DFT results

With r2SCAN, we obtain for Ni2MgLu6 (Immm, no. 71) an energy relative to the most stable decomposition products of 12 meV per atom and a density of states at the Fermi level of 0.89 per eV per atom.
With r2SCAN, we obtain for Ca2Ge2Bi (P4/mbm) a density of 5.60 g/cm3, an energy relative to the most stable decomposition products of 61 meV per atom, an atomisation energy per atom of 3.49 eV per atom and a density of states at the Fermi level of 0.20 per eV per atom.
Calculations on YOBr (Pmmn, no. 59) with rev-vdW-DF2 yield a net magnetization of 0.00 μ_B/atom.
With PBEsol, we obtain for Al3B2P5O20 (I-4, no. 82) (compare: mixture) a V_PBEsol of 12.95 Å3/atom and a PBEsol formation energy of -2.540 eV per atom.
Calculations on Re2Na7N7 (R3, no. 146) (no spin) with r2SCAN yield a volume per atom of 19.1 Å3/atom.
Calculations on CoLa2BaS5 (I4/mcm, no. 140) with PBE yield a calculated direct band gap of 0.56 eV.
With r2SCAN, we obtain for MoRa3O6 (P-1, no. 2) a density of 8.18 g/cm3 and an atomisation energy per atom of 5.38 eV per atom.
Calculations on BaSr2Cl6 (P-3m1) with r²SCAN+rVV10 yield a volume per atom of 29.4 Å3/atom.
With r²SCAN+rVV10, we obtain for B9O13Cl (P21, no. 4) a volume per atom of 9.4 Å3/atom.
With vdW-DF-cx, we obtain for Pd2Hg2Se3S (P1, no. 1) a calculated direct band gap of 0.86 eV.
With r²SCAN+rVV10, we obtain for B2SeS2 (P21/m, no. 11) a density of 2.46 g/cm3 and an atomisation energy per atom of 4.64 eV per atom.
Calculations on Li2CoMnO4 (P2/c) with r²SCAN+U yield a volume per atom of 8.8 Å3/atom.
Calculations on Cu2TaS4 (I-42m) with r²SCAN+rVV10 (remark: the magnetic order is undecided) yield a maximum on-site magnetic moment of 0.15 Bohr magnetons, a magnetic polarization J of 0.00 T, an abs(P(E_F)) of 0.0 % and a FM stabilisation energy against the most favourable competing order of -4 meV per magnetic atom.
With r2SCAN, we obtain for PrRbO2 (R-3m, no. 166) an E_form of -2.77 eV per atom.
Calculations on LaSeCl (P-62m, no. 189) with PBE yield an E_form of -2.08 eV per atom.
Calculations on Sr2FeO4 (Cmce) with r²SCAN+U+rVV10 yield a volume per atom of 13.1 Å3/atom.
With HSE06, we obtain for CdSiP2 (I-42d, no. 122) a net magnetization of 0.00 μ_B/atom.
Calculations on Ce2SbN (R-3m, no. 166) with r2SCAN yield an E_form of -1.26 eV per atom.
With HSE06, we obtain for CsKAu2 (Fm-3m) a calculated band-gap energy of 0.37 eV.
Calculations on BaSrZrO4 (I4mm) with r2SCAN yield a density of 5.56 g/cm3 and an atomisation energy per atom of 6.35 eV per atom.
Calculations on BeNi4B (P4/mcc, no. 124) with r2SCAN yield a modulus of elasticity in shear of 102 GPa and a Young's modulus (Y) of 266 GPa.
Calculations on CuAgF7 (Imma, no. 74) with PBE yield a maximum on-site magnetic moment of 0.85 Bohr magnetons, a magnetic polarization J of 0.08 T, an abs(P(E_F)) of 48 % and a FM stabilisation energy against the most favourable competing order of 29 meV per magnetic atom.
With r2SCAN, we obtain for CuMnF6 (P-1) a maximum on-site magnetic moment of 2.43 Bohr magnetons and a magnetic polarization J of 0.25 T.
Calculations on TcMnO3 (Pnma, no. 62) with r²SCAN+U+rVV10 yield an E_form of -1.86 eV per atom.
With r²SCAN+rVV10, we obtain for CdYCsSe3 (Cmcm, no. 63) a density of 5.09 g/cm3, an energy relative to the most stable decomposition products of -7 meV per atom and an atomisation energy per atom of 4.04 eV per atom. Experiment gives CdYCsSe3 (Cmcm) a density of 5.114 g/cm³ (orthorhombic, 153 K, calculated from X-ray cell).
With PBE, we obtain for RbPF6 (Pnnm, no. 58) a volume per atom of 16.6 Å3/atom.
Calculations on Mn2LiAsO6 (R3, no. 146) with r²SCAN+U yield a density of 4.81 g/cm3 and an energy relative to the most stable decomposition products of 24 meV per atom.
Calculations on CrOCl (Pmmn) (compare: mixture) with RPBE yield a GGA-RPBE atomic volume of 19.86 Å3/atom, a RPBE formation energy of -1.521 eV per atom and a maximum atomic moment m_max at the RPBE level of 2.46 Bohr magnetons. In experiments on it, the formation enthalpy is -139 kcal/mol.
With r²SCANh, we obtain for TaSrO2N (Pmc21, no. 26) a calculated band-gap energy of 2.28 eV. When TaSrO2N (tetragonal perovskite, I4/mcm) is measured, the band gap is 2.1 eV (powder, diffuse reflectance).
With r²SCAN+rVV10, we obtain for K2SiN2 (Ibam, no. 72) (no spin) a density of 2.77 g/cm3 and an atomisation energy per atom of 4.01 eV per atom.
Calculations on BaPbHgF6 (P-6) with HSE06 yield a calculated direct band gap of 4.69 eV.
Calculations on BaSb2O6 (P-31m, no. 162) with r2SCAN yield an E_form of -2.07 eV per atom.